{"formula": "Fe2SSe", "case": "sheet, -1.5% uniaxial strain along a shortest lattice vector", "xc": "DFT-PBEsol", "uniaxial stress as force per unit width (positive for tension) [N/m]": -0.205}
{"formula": "CaO4Zn3", "sg": "#160", "xc": "r2SCAN0", "calculated minimum direct band gap [eV]": 3.648}
{"formula": "HfO4Sn", "sg": "#65", "xc": "DFT-PBEsol", "lowest zone-center optical phonon frequency (negative if imaginary) [cm^-1]": 118.8}
{"formula": "C5Ta3VW", "sg": "#44", "case": "+2% (001) biaxial strain, out-of-plane dimension fixed", "xc": "DFT-PBEsol", "average DOS within approximately ±0.2 eV of the Fermi level [states/eV per atom]": 0.477, "E(ε) − E(0) [meV/atom]": 20.37, "average in-plane normal stress (+ tensile, − compressive) [GPa]": 14.96}
{"formula": "PbS2Sb", "sg": "#194", "xc": "DFT-r2SCAN", "mean atomic volume [A^3/atom]": 27}
{"formula": "AlCo6Ta", "sg": "#187", "xc": "DFT-r2SCAN", "mean atomic volume [A^3/atom]": 12}
{"formula": "B2 FeTi", "case": "(001) biaxial strain, ε = +1.2%", "xc": "DFT-r2SCAN", "lowest zone-center optical phonon frequency (negative if imaginary) [cm^-1]": 249.1}
{"formula": "Si2TiZr", "sg": "#31", "case": "(001) biaxial strain, ε = -4.5%", "xc": "PET-OMAD-S (machine-learned potential)", "E(ε) − E(0) [meV/atom]": 68.01, "average in-plane normal stress (+ tensile, − compressive) [GPa]": -16.40}
{"formula": "ZrTi3O8", "sg": "C222", "case": "-1.6% uniaxial strain along [001]", "xc": "PET-OMat-S (machine-learned potential)", "E(ε) − E(0) [meV/atom]": 1.359, "uniaxial stress (+ tensile, − compressive) [GPa]": -2.197}
{"formula": "GaN", "case": "(0001) biaxial strain, ε = -1.5%", "xc": "Tersoff (force field)", "mean atomic volume [A^3/atom]": 11, "lab value": "unstrained GaN (P63mc): volume = 11.52 Å³/atom (diffraction)"}
{"formula": "C2HfSi", "sg": "#160", "case": "(0001) biaxial strain, ε = -1.5%", "xc": "SevenNet-l3i5+D3(BJ) (machine-learned potential)", "mean atomic volume [A^3/atom]": 13}
{"formula": "NiFe", "sg": "P4/nmm", "case": "-2% biaxial strain in the (110) plane", "xc": "WC", "average DOS within approximately ±0.2 eV of the Fermi level [states/eV per atom]": 0.937, "average band velocity magnitude at EF [10⁵ m/s]": 2.938, "spin polarization P close to the Fermi level [%]": -35.31, "largest local magnetic moment (spin contribution) [μB]": 2.525, "lab value": "unstrained NiFe (alloy, Fm-3m): ordered moment = 2.6 μB (for Fe, neutron diffuse scattering)"}
{"formula": "Fe2H2Th", "sg": "#191", "xc": "DFT-r2SCAN", "average DOS within approximately ±0.2 eV of the Fermi level [states/eV per atom]": 0.526, "spin polarization P close to the Fermi level [%]": -30.88, "largest local magnetic moment (spin contribution) [μB]": 2.454}
{"formula": "Co2SiSn", "sg": "#44", "case": "(100) biaxial strain, ε = -1%", "xc": "DFT (LDA)", "average DOS within approximately ±0.4 eV of the Fermi level [states/eV per atom]": 0.649}
{"formula": "SnTe", "case": "2D form", "xc": "HSE06@PBE", "conduction band minimum below the vacuum level [eV]": 3.1}
{"formula": "FeMnNiPt", "sg": "#25", "case": "(001) biaxial strain, ε = -1%", "xc": "DFT-PBEsol", "net magnetic moment μ [μ_B/atom]": 0.0}